First-principles data

formula; symmetry; system; theory; remark; result; experiment
Sc₃Si; Pm3̄m; -; HSE; -; calculated band gap 0.00 eV; -
LaGa₃Al₂; P3̄m1; -; GGA-PBEsol; without LO-TO splitting; highest zone-center phonon 257 cm-1; -
B20 cobalt monosilicide; P2₁3; +2.4% uniaxial strain parallel to [110]; LDA; -; volume 10.5 Å³/atom; -
CrPdNi₄; F4̄3m; -; HSE; not the ground state; "density of states within about 0.2 eV of the Fermi level 0.425 states/eV per atom; spin polarisation near the Fermi level -38.49 %; largest spin moment on one atom 3.868 μB"; -
TiCo₂P₂; P3̄m1; -; MACE-MPA-0 (machine-learned potential); -; volume 13.1 Å³/atom; -
AuIn₂; P4/mmm; -; r²SCAN; -; volume 23.2 Å³/atom; AuIn2 (Fm-3m): volume = 22.91 Å³/atom (diffraction)
ScAs₃Se₄Te₂; Cm; in the unit cell of ScSb₃Se₄Te₂; LDA; -; calculated smallest direct gap 0.361 eV; -
Ba₃SiO; Imma; -; BEEF-vdW; -; volume 31.4 Å³/atom; -
InGaAl₂Sb₄; I4̄; -; HSE; -; calculated band gap 1.27 eV; -
ScInN₂; Pmn2₁; -; PBEsol on HSE06 bands with spin–orbit coupling; -; "electron mobility at 300 K (mean over directions) 529.3 cm²/(V s); hole mobility at 300 K (mean over directions) 24.82 cm²/(V s)"; -
Hf₂TiCoV₄Ge₄; Amm2; at a pressure of 5 GPa; HSE; -; calculated band gap 0.00 eV; -
Mg₂SeTe; R3̄m; at a pressure of 4 GPa; PET-OMAD-S (machine-learned potential); -; "mean lattice thermal conductivity at 300 K 5.088 W/(m K); lattice thermal conductivity across the c axis at 300 K 4.833 W/(m K); lattice thermal conductivity along the c axis at 300 K 5.598 W/(m K); mean lattice thermal conductivity at 300 K with a single isotope of each element 5.232 W/(m K)"; -
Sn2Sc2Te5; P-3m1; -; mBEEF; -; calculated smallest direct gap 0.590 eV; -
HfTi2Rh3Ni2B; Amm2; -; GGA-PBEsol; -; "density of states within about 0.4 eV of the Fermi level 0.487 states/eV per atom; shear modulus (Hill average) 107.4 GPa; Young's modulus (Hill average) 277.8 GPa; highest zone-centre vibration of the computed cell 538.5 cm⁻¹; energy of mixing from Hf3Rh3Ni2B and Ti3Rh3Ni2B in the P-62m structure 14.93 meV/atom; Poisson's ratio (Hill average) 0.294"; -
K₂RbPS₄; I4̄2m; -; GGA-PBEsol; without LO-TO splitting; highest zone-center phonon 527 cm-1; -
BePbSn₂Te₄; P2/m; -; PET-OMAD-S (machine-learned potential); -; bulk modulus 48 GPa; -
silicon(IV) selenide; Pa3̄; -; r2SCAN+rVV10; -; density of states within about 0.4 eV of the Fermi level 0.351 states/eV per atom; -
GaAlS₃; Cmc2₁; -; MACE-MPA-0+D3(BJ) (machine-learned potential); -; bulk modulus 45 GPa; -
InBN2; P-4m2; +3% uniaxial strain along [001]; r²SCAN; -; "energy relative to the unstrained cell 9.537 meV/atom; uniaxial stress, positive in tension 10.57 GPa"; -
Ti₂AuNi₃Al₂; P4̄m2; -; LDA; -; volume 13.0 Å³/atom; -
Hf₂TaCN; R3m; -; r²SCAN; -; volume 13.6 Å³/atom; -
AlSiP; R3m; -; r²SCAN; -; "shear modulus (Hill average) 55.94 GPa; Young's modulus (Hill average) 139.3 GPa; elastic constant C11 173.0 GPa; elastic constant C12 56.71 GPa; elastic constant C13 40.55 GPa"; -
HfZr2Co3Zn3In3; Imm2; +1.5% biaxial strain in the (001) plane; optB88-vdW; -; "energy relative to the unstrained cell 1.640 meV/atom; mean in-plane stress, positive in tension 1.157 GPa"; -
MgPtPd2; P4/mmm; -; GGA-PBEsol; without LO-TO splitting; highest zone-center phonon 272 cm-1; -
hexagonal Sb2Te; P-3m1; +1.6% uniaxial strain along [1-100], other dimensions held; r2SCAN+D3(BJ); -; lowest optical phonon at the zone centre (negative if imaginary) 21.35 cm⁻¹; -
GaInN₂; Pmn2₁; -; LDA; -; calculated smallest direct gap 0.340 eV; In0.5Ga0.5N (alloy, wurtzite, P63mc): band gap = 1.75 eV (film, 295 K, optical absorption)
Ni₂Cu₂Al; I4/mmm; ε_biax = +2% in the (001) plane; EAM (force field); -; lowest optical phonon at the zone centre (negative if imaginary) 130.0 cm⁻¹; -
Ra₂SrBr₆; P6̄2m; -; GGA-PBEsol; -; volume 32.5 Å³/atom; -
Zr₄PdAu; I422; -; LDA; without LO-TO splitting; highest zone-center phonon 246 cm-1; -
Sn2GeSi2; R-3m; +1.6% biaxial strain in the (0001) plane, other dimensions held; r²SCAN; without LO-TO splitting; highest zone-center phonon 393 cm-1; -
LiOsF₆; P312; -; MACE-MPA-0 (machine-learned potential); -; volume 13.6 Å³/atom; -
RbTlCuAuI₄; C2; -; TASK; -; hole mass (harmonic mean over directions) 3.488 m_e; -